Computed values

In2N5Sc2Y (No. 160), +0.75% [1-100] uniaxial strain / DFT (PBE) / computed lowest direct bandgap 1.157 eV
cuprite (Cu2O), +0.75% biaxial strain parallel to (001) / PBE0 / computed lowest direct bandgap 2.828 eV; vs experiment: unstrained Cu2O (Pn-3m): band gap 2.1 eV (direct)
InO3Sc (No. 161) / MACE-MPA-0 (machine-learned potential) / mean atomic volume 13 A^3/atom
ordered SnSi1.5Ge1.5C (No. 160) / DFT (r2SCAN) / N(E) within ~0.2 eV of E_F 0.136 states/eV per atom
ordered Hf0.5Zr0.5S2, sheet / DFT (LDA) / E_vac − E_VBM 6.6 eV
Ba2BiTaO6 (Pmm2), +1.5% biaxial strain in the (100) plane / TPSS / computed band-gap energy 2.2 eV; vs experiment: Ba2BiTaO6 (R-3): band gap 3.2 eV (film, 40 nm, optical absorption)
Co5Ni2Cu (P3m1) / EAM (force field) / Voigt–Reuss–Hill shear modulus 67.70 GPa / modulus of elasticity (Hill average) 179.1 GPa / single-crystal elastic constant C11 268.0 GPa / single-crystal elastic constant C12 143.2 GPa / single-crystal elastic constant C13 96.71 GPa / single-crystal elastic constant C33 304.9 GPa
wurtzite AlSb / DFT (r2SCAN) / mean atomic volume 30 A^3/atom; vs experiment: AlSb (F-43m): volume 28.86 Å³/atom (diffraction)
Ga4Ni3Pt (No. 146) / DFT (PBE) / unit-cell edge length a 6.719 Å / unit-cell parameter c 8.269 Å / crystal density 10.02 g cm⁻³ / average distance from each atom to its closest neighbor 2.447 Å / smallest first-neighbour distance of nickel 2.434 Å / largest Ni–ligand distance in the first coordination shell 2.934 Å
ordered Hf0.2Zr0.8O2 (No. 87) / DFT (PBE) / mean atomic volume 11 A^3/atom
Ga2In3N6Sc (No. 8) / DFT (PBEsol) / electron band mass 0.12 m₀
ordered In0.125Ga0.875P0.625As0.375 (No. 8), +1% [010] uniaxial strain / DFT (PBE) / unit-cell edge length a 26.15 Å / length of lattice vector b 4.035 Å / unit-cell parameter c 6.905 Å / crystal density 4.494 g cm⁻³ / average distance from each atom to its closest neighbor 2.414 Å / smallest first-neighbour distance of arsenic 2.476 Å
α-GaO4P (No. 152) / GLLB-SC / electron band mass 0.54 m₀
Bi3In5 (No. 140), +0.75% [110] uniaxial strain / DFT (PBE) / average transverse strain -0.305 %
PdS (No. 225) / DFT (PBE) / N(E) within ~0.2 eV of E_F 0.582 states/eV per atom / mean Fermi speed 8.631 10⁵ m/s / Voigt–Reuss–Hill shear modulus 32.00 GPa / modulus of elasticity (Hill average) 88.45 GPa / energy difference ΔE with respect to the P42/m phase 218.9 meV per atom / ν (Hill average) 0.382
ordered Sn0.5Ge0.5N (No. 122), pressurized to 8 GPa / DFT (PBEsol) / mean atomic volume 13 A^3/atom